First-principles data

According to LDA, a (110)-oriented ZnTe surface (film 4.2 angstroms in thickness) has a VBM depth below vacuum of 5.47 eV. In the lab, it shows an ionisation energy of 5.76 eV ((110) face). According to PW91, a 2D sheet of hexagonal BiTeCl (space group P63mc) (3-layer) (remark: doubtful) has a VBM depth below vacuum of 6.91 eV. According to rigid-ion Morse (force field), tetragonal SrSnO3 (space group I4/mcm) has a volume per atom of 13.4 Å3/atom. Measurements on SrSnO3 (Pnma) find a volume of 13.07 Å³/atom (diffraction). According to PBEsol, V_Sc^{×} (site 2 of 2) in rhombohedral LaSc2BiO6 (space group R3) (30-atom host supercell, chemical potentials taken from the elemental phases) has an E_form of 10.99 eV. According to PBE+U, N_O (next to 2 Hf and 1 Ti) in tetragonal Hf2ZrTiO8 (space group P-4m2) (1 out of 16) has a total magnetization of the cell of 0.999 μ_B and a highest spin magnetic moment among all atomic sites of 0.466 μ_B. According to PET-MAD-S 1.6 (machine-learned potential), the (100) surface of LaScGe (space group I4/mmm) (6.5 Å film) has a specific surface energy of 1.26 J/m². At the PBE level, a (010)-oriented monoclinic ScGa2Al3N6 surface (space group C2/m) (film 13.4 angstroms in thickness) shows a VBM depth below vacuum of 4.90 eV. According to LDA, a (100)-oriented orthorhombic TiNiSi2 surface (space group Pmn21) (film 7.6 angstroms in thickness) has a work function of 4.46 eV. At the MACE-MPA-0 (machine-learned potential) level, cubic SrPbRuFeO6 (space group F-43m) shows a volume per atom of 12.7 Å3/atom. According to PBE, Sb substituting for Ge in SiGeO4 (space group Cmmm) (1 in 4) has a lattice parameter a of 6.212 angstrom, a unit-cell parameter b of 6.340 angstrom, a c of 2.865 angstrom, a mean distance between the dopant and its 6 nearest neighbours of 2.057 angstrom and a volume change per atom of 6.059 %. According to PBE+D3(BJ), a sheet of InGaS2 (space group R3m) (2 layers) has an electron effective mass of 0.21 m_e. According to PBE+D3(BJ), monoclinic MoSeTe (space group C2/m) has a volume per atom of 22.0 Å3/atom. At the PW91 level, a (001) thin film of Al2Si2O7 (slab thickness of about 9 Å, indexed in the ordered cell, Al atoms nearest the surface replaced with In) shows a VBM depth below vacuum of 4.98 eV. At the PBE level, trigonal GeSiCSn (space group P3m1) shows a lattice parameter a of 3.748 angstrom and a c of 6.238 angstrom. According to PBEsol, a (11-20)-oriented rhombohedral BaPbH6 surface (space group R-3m) (film 7.2 angstroms in thickness) has a geometric slab thickness excluding atomic radii of 6.373 angstrom and a shortest interatomic distance of 1.879 angstrom. At the Tersoff (force field) level, a (11-20)-oriented ZnO surface (film 6.6 angstroms in thickness) shows a specific surface energy of 0.64 J/m². At the PBEsol level, the (111) surface of Ni (space group Fm-3m) (10.0 Å film) shows a work function of 5.22 eV. In the lab, the (111) surface of Ni (Fm-3m) shows a work function of 5.24 eV (single crystal, (111) face, recommended from several methods). At the r2SCAN+SOC level, V_N^{×} in tetragonal HfZrCN (space group P4/mmm) (32-atom host supercell, chemical potentials taken from the elemental phases) (remark: doubtful: it includes the strain energy of another functional's geometry) shows an E_form of 3.97 eV. At the PBE level, thortveitite (Sc2Si2O7) (space group C2/m) (remark: doubtful: it includes the strain energy of another functional's geometry) shows a formation energy per atom of -3.11 eV per atom. At the PBEsol level, a (001)-oriented baddeleyite TiO2 surface (film 4.9 angstroms in thickness) (remark: doubtful: the reference from which the result counts may be unsound) shows a specific surface energy of 0.81 J/m². Experimentally, TiO2 (rutile, P42/mnm) has a mean surface energy of 2.2 J/m² (anhydrous surface). At the HSEsol level, orthorhombic Sn2S3Se (space group Imm2) shows a calculated max. energy gap near E_F of 1.341 eV and a calculated energy of the lowest unoccupied state relative to the highest occupied state of 1.341 eV. According to PBE, a (11-20)-oriented rhombohedral Pb3CdS4 surface (space group R-3m) (film 6.2 angstroms in thickness) has a calculated band gap of 0.50 eV. According to r2SCAN+D3(BJ), In4TeSSe2 (space group Cm) has a directional harmonic mean hole mass ⟨1/m_h*⟩⁻¹ of 0.183 m_e. At the HSE06@PBE level, O_i^{×} in monoclinic LaYTa2O8 (space group P2) (calculated in a cell of 24 atoms) shows a calculated max. energy gap near E_F of 5.830 eV and a calculated energy of the lowest unoccupied state relative to the highest occupied state of 5.830 eV.